rock-salt TaC, +0.5% (001) biaxial strain by PBEsol -> wavenumber of the lowest-lying optical phonon at the Brillouin zone centre (negative if imaginary) 546.4 cm-1, phonon-limited basal-plane resistivity at 300 K 16.31 μΩ-cm, phonon-limited resistivity along the c axis at 300 K 14.92 μΩ-cm, total EPC strength λ 0.786, electron mean free path at 300 K 4.529 nm [measured: unstrained TaC (Fm-3m): electron–phonon coupling constant 0.62; unstrained TaC (cubic (A1), Fm-3m): resistivity 25 μΩ cm; unstrained TaC (fcc, Fm-3m): resistivity 30 μΩ cm (pyrolytic deposit)]
rhombohedral In1 N2 Sc1 [R-3m] by PET-OMat-S+D3(BJ) (machine-learned potential) -> bulk modulus K 188 GPa
trigonal Cd2 Mg1 S3 [P3m1] by PET-OMAD-S (machine-learned potential) (remark: without LO-TO splitting) -> highest phonon wavenumber at q = 0 (without LO–TO splitting) 351 cm-1
YVO4 [I41/amd] by PET-OMAD-S (machine-learned potential) -> arithmetic mean of the Voigt and Reuss shear moduli 49.55 GPa, Young's modulus (Voigt–Reuss–Hill average) 132.3 GPa, elastic modulus C11 238.6 GPa, elastic modulus C12 49.83 GPa, elastic modulus C13 83.84 GPa, elastic modulus C33 306.4 GPa [measured: Young's modulus 133 GPa, C11 244.5 GPa (zircon, 300 K, ultrasonic), C12 48.9 GPa, C13 81.2 GPa, C33 313.7 GPa (zircon, 300 K, ultrasonic)]
trigonal Cu3 Pt2 [P-3m1] by EAM (force field) -> volume 14 Å3/atom
YPd2Sn [Fm-3m] by PBEsol -> electronic density of states near the Fermi level (within about 0.2 eV) 0.508 states/eV per atom, average Fermi velocity 5.066 10⁵ m/s
trigonal Al1 Ti1 [P-3m1] by PBEsol -> lattice parameter a 2.924 angstrom, c-axis length 8.877 angstrom, theoretical density 3.781 g/cm3, mean nearest-neighbour distance 2.774 angstrom [measured: Al1 Ti1 (P4/mmm): density 3.8 g/cm³ (stoichiometric binary)]
inverse perovskite La3InN by PBEsol -> electronic density of states near the Fermi level (within about 0.4 eV) 0.572 states/eV per atom, arithmetic mean of the Voigt and Reuss shear moduli 45.61 GPa, Young's modulus (Voigt–Reuss–Hill average) 113.0 GPa, elastic modulus C11 142.7 GPa, elastic modulus C12 36.65 GPa, elastic modulus C44 41.24 GPa
PtCu3 [Pm-3m], +2.4% uniaxial strain along [001] by r²SCAN -> wavenumber of the lowest-lying optical phonon at the Brillouin zone centre (negative if imaginary) 132.7 cm-1
rhombohedral C1 Mg1 N2 [R-3m], +2.4% (0001) biaxial strain by PBEsol -> bulk modulus K 88 GPa
Ta3NbC2 [P3m1] by PBEsol -> ΔE_f -0.6 eV per atom
rhombohedral Br1 K1 O3 [R3m], pressure: 4.5 GPa by LDA -> volume 14 Å3/atom [measured: Br1 K1 O3 (R3m) at ambient pressure: volume 16.95 Å³/atom (diffraction)]
orthorhombic Al3 N2 P1 [Cmc21] by PBEsol -> theoretical density 2.979 g/cm3, mean nearest-neighbour distance 1.981 angstrom, lattice parameter a 10.15 angstrom, cell length b 5.763 angstrom, c-axis length 5.332 angstrom, mean separation ⟨d⟩ between nitrogen and its 4 closest neighbors 1.916 angstrom
rhombohedral C2 Ta1 V1 [R3m] by optB88-vdW -> electronic density of states near the Fermi level (within about 0.2 eV) 0.542 states/eV per atom, average Fermi velocity 3.444 10⁵ m/s
Li [Im-3m] by r²SCAN -> volume 21 Å3/atom [measured: volume 21.61 Å³/atom (293 K, diffraction)]
trigonal Ag1 Sn1 [P-3m1] by LDA (remark: without LO-TO splitting) -> highest phonon wavenumber at q = 0 (without LO–TO splitting) 159 cm-1
NaCl-type YS, +1% [110] uniaxial strain by r²SCAN -> volume 21 Å3/atom [measured: unstrained YS (Fm-3m): volume 20.65 Å³/atom (diffraction)]
tetragonal Ca1 P2 Rh2 [I4/mmm] by PBEsol -> volume 15 Å3/atom
In3P2As [I-4m2] by PBEsol -> volume 26 Å3/atom
AlBAs2 [P-4m2] by HSE06@PBE -> computed energy band gap 1.3 eV
IrO2 [P42/mnm], -2.25% biaxial strain in the (100) plane, other dimensions held by optB88-vdW -> electronic density of states near the Fermi level (within about 0.2 eV) 0.471 states/eV per atom, total energy per atom referenced to zero strain 23.58 meV atom⁻¹, average in-plane stress (tensile positive) -16.50 GPa
trigonal As2 O6 Sr1 [P-31m] by PET-OMAD-S (machine-learned potential) -> elastic modulus C44 43.81 GPa, Poisson's ratio (Voigt–Reuss–Hill average) 0.283, longitudinal wave velocity of the polycrystalline aggregate 6.272 km s⁻¹, S-wave velocity of the polycrystalline material 3.448 km s⁻¹, Debye temperature from elastic constants 490.2 K
WC-type NbN, -1% (11-20) biaxial strain by PET-OMAD-S (machine-learned potential) (remark: without LO-TO splitting) -> highest phonon wavenumber at q = 0 (without LO–TO splitting) 560 cm-1
Mg3NF3 [Pm-3m], -1.2% biaxial strain in the (111) plane by HSE06@PBE -> computed smallest direct gap 5.338 eV
rock-salt YAs by PBE -> volume 25 Å3/atom [measured: volume 24.21 Å³/atom (diffraction)]
orthorhombic Cl1 In1 [Cmcm] by PBEsol -> volume 28 Å3/atom [measured: Cl1 In1 (P213): volume 29.56 Å³/atom (diffraction)]
Ba2InNbO6 [Fm-3m] by r²SCAN -> ΔE_f -3.0 eV per atom
tetragonal Mg1 O2 Zn1 [P-4m2], +1% (100) biaxial strain by PBEsol -> bulk modulus K 127 GPa
trigonal Ga1 In1 N2 [P3m1] by GW (G0W0 from PBE) -> computed energy band gap 1.0 eV [measured: In0.5Ga0.5N (alloy, wurtzite, P63mc): band gap 1.75 eV (film, 295 K, optical absorption)]
tetragonal Al2 As1 Sb1 [P-4m2] by HSE06 -> computed smallest direct gap 1.323 eV
MgGeN2 [R-3m] by SevenNet-l3i5 (machine-learned potential) -> volume 10 Å3/atom
2H-SiC [P63mc], started as wurtzite by PBEsol -> ΔE relative to the ZB phase 2.03 meV atom⁻¹